Calculated properties

Formula; Symmetry; Case; Method; Remark; Result; experimental value
Cd3ZnS4; P3m1, #156; under biaxial strain of +2.4% in the (0001) plane; PET-OMAD-S (machine-learned potential); -; volume 24 Å3/atom; -
rocksalt ZrN; -; under biaxial strain of -3% in the (001) plane; PBEsol; -; computed band gap 0.0 eV; unstrained ZrN (Fm-3m): band gap = 0 eV (a metal, no gap)
ScIn4GaN6; C2/m, #12; -; PBEsol; -; "hole effective mass (harmonic mean over directions) 0.547 mₑ; G_Hill 100.0 GPa; Young's modulus (Voigt–Reuss–Hill average) 254.3 GPa; Poisson's ratio (Hill) 0.271; polycrystalline longitudinal elastic wave velocity vl 6.441 km s⁻¹"; -
SrFePbBi; I4/mmm; -; LDA; not the ground state; "density of states within about 0.2 eV of the Fermi energy 1.208 states/eV per atom; spin polarization near the Fermi level -46.02 %; largest atomic spin magnetic moment 2.453 μB"; -
La2ScAlO6; C2/m, #12; under biaxial strain of +1.5% in the (100) plane; PBEsol; -; "hole effective mass (harmonic mean over directions) 1.504 mₑ; E(ε) − E(0) 5.988 meV per atom; average in-plane normal stress (+ tensile, − compressive) 5.249 GPa"; -
cubic SrTiO3; Pm-3m; -; PBEsol; -; "lattice parameter a 3.899 Å; theoretical density 5.141 g cm⁻³; mean NN distance 2.111 Å"; a = 3.903 Å (cubic perovskite, powder, XRD Rietveld refinement), density = 5.12 g/cm³ (perovskite, from unit-cell volume)
sinoite (Si2N2O); -; -; HSE06@PBE; -; computed band gap 6.5 eV; -
wurtzite GaSb; P63mc; +2.4% uniaxial strain along [11-20], other dimensions held; AM05; -; computed band gap 0.0 eV; GaSb (P63mc): band gap = 0.84 eV (nanostructure, monochromated valence EELS onset)
zincblende SiGe; -; under uniaxial strain of -2% in the [111] direction; GW (G0W0@PBE); -; computed band gap 0.8 eV; Si0.5Ge0.5 (alloy, amorphous): optical gap = 1.43 eV (film, hydrogenated a-Si,Ge:H, about 50 at.% Ge, magnetron sputtered, Tauc plot)
Hf2ZrSiO8; Cmm2, #35; -; PBE; -; enthalpy of formation -3.2 eV/atom; -
Co4NiSi10; C2/m, #12; under uniaxial strain of +0.8% in the [001] direction; GFN1-xTB (tight binding); -; volume 14 Å3/atom; -
Ti3MoSi2C6; C2; +1% biaxial strain in the (001) plane; r²SCAN; -; computed band gap 0.0 eV; -
Ti2N2O; Cmc21, #36; (010) biaxial strain, ε∥ = +1.5%, ε⊥ = 0; GLLB-SC; doubtful; hole effective mass (harmonic mean over directions) 2.673 mₑ; -
In3GaP3Sb; Pm; +0.5% uniaxial strain along [010]; PBEsol; -; "E(ε) − E(0) 0.143 meV per atom; stress along the uniaxial loading direction (positive for tension) 0.389 GPa"; -
Ge; Ia-3; -; PBE; -; computed band gap 0.0 eV; -
Sr2NbSnO6; P4/mmm, #123; at p = 2 GPa; LAK; -; computed band gap 0.0 eV; -
Si2GeO6; C2, #5; (010) biaxial strain, ε∥ = +1.6%, ε⊥ = 0; rigid-ion Morse (force field); without LO-TO splitting; maximum zone-center phonon frequency (no LO-TO splitting) 1051 cm-1; -
dolomite CaMgC2O6; R-3, #148; under biaxial strain of -3.6% in the (0001) plane; r²SCAN+rVV10; -; volume 10 Å3/atom; unstrained CaMgC2O6 (R-3): volume = 10.69 Å³/atom (diffraction)
wurtzite HgS; P63mc, #186; under uniaxial strain of -3.6% in the [11-20] direction; Stillinger-Weber (force field); -; "E(ε) − E(0) 7.111 meV per atom; stress along the uniaxial loading direction (positive for tension) -2.486 GPa"; -
Fe2Co3; I4/mmm, #139; -; PBE; doubtful; spin polarization near the Fermi level -60.91 %; -
ZnGe3O7; C2, #5; -; r²SCAN; -; average Zn-site bond length (4 nearest neighbors) 1.995 Å; -
CuZn3O4; Pm, #6; -; LDA; -; density of states within about 0.2 eV of the Fermi energy 0.546 states/eV per atom; -
GeBi2Te4; -; sheet; HSE06; -; computed band gap 0.7 eV; -
Ga3B3N4Sb2; P3m1, #156; -; rSCAN; doubtful: it includes the strain energy of another functional's geometry; enthalpy of formation 0.4 eV/atom; -